Calculations on K5In7 intermetallic [P4/mmm, No. 123] with DFT-r2SCAN yield a volume of 43.6 Å³ per atom. In the lab, MnB2 (P6/mmm) shows a volume of 7.93 Å³/atom (diffraction). Calculations on manganese diboride [P6/mmm, No. 191] with revTPSS yield a volume of 7.5 Å³ per atom. With DFT-r2SCAN, we obtain for aluminum carbide (Al3C) [P21/m, No. 11] a volume of 13.8 Å³ per atom. With DFT-r2SCAN, we obtain for gallium tungsten nitride (Ga2WN4) [P3m1, No. 156] a volume of 10.5 Å³ per atom. Calculations on CrPoAt [P21/m, No. 11] with r2SCAN+rVV10 yield a volume of 32.3 Å³ per atom. With r2SCAN+rVV10, we obtain for Al3CO2 [R-3m, No. 166] a volume of 11.0 Å³ per atom. Calculations on Sc3Nb4FeC8 [R-3m] with DFT-PBEsol yield a volume of 11.0 Å³ per atom. With DFT-r2SCAN, we obtain for Na3FeSc2Ir2O9 [P63/mmc, No. 194] a volume of 11.3 Å³ per atom.